First-principles data

| compound | symmetry | case | functional | remark | result | observed |
|---|---|---|---|---|---|---|
| Ba$_2$V$_3$O$_9$ | No. 4 | P substituting for vanadium ($\mathrm{P_{V}}$) (site 1 of 3), 1/6 substitution | DFT-r2SCAN | - | net spin magnetic moment per cell 2 Bohr magnetons | - |
| HfTi3Ga2 | Pmc21 | - | DFT-PBEsol | - | E$_f$ -0.37 eV/atom | - |
| RhPd2Cu9 | P4/mmm | Zn substituting for Pd, 1 in 8 | SG4 | - | average DOS within approximately ±0.4 eV of the Fermi level 0.582 states/eV per atom | - |
| ScZrZn$_2$(110) | No. 123 | 4.6 Å thick layer | r2SCAN+SOC | - | average DOS within approximately ±0.2 eV of the Fermi level 1.385 states/eV per atom | - |
| AlB$_2$P$_2$As(100) | No. 119 | 6.9 Å thick layer | PBEsol+D3(BJ) | - | work function 4.93 eV | - |
| Au5Zn2 | C2/c | (001) surface, 3.7 Å film | HSE12 | doubtful: it includes the strain energy of another functional's geometry | surface energy γ 0.95 J m-2 | - |
| YNiIn$_2$ | No. 63 | - | DFT-r2SCAN | - | average volume per atom 20.6 Å^3/atom | volume = 20.52 Å³/atom (diffraction) |
| marcasite-type RuN$_2$ | - | W substituting for Ru ($\mathrm{W_{Ru}}$), 1/8 substitution | DFT-HSE06 | - | substitutional energy -0.41 eV | - |